DFT results

[LDA] AsTaO4 in #65: calculated bandgap = 0.92 eV
[GW (G0W0@PBE)] ordered In0.5Ga0.5N in #156: calculated bandgap = 0.69 eV [measured: In0.5Ga0.5N (alloy, wurtzite, P63mc): band gap 1.75 eV (film, 295 K, optical absorption)]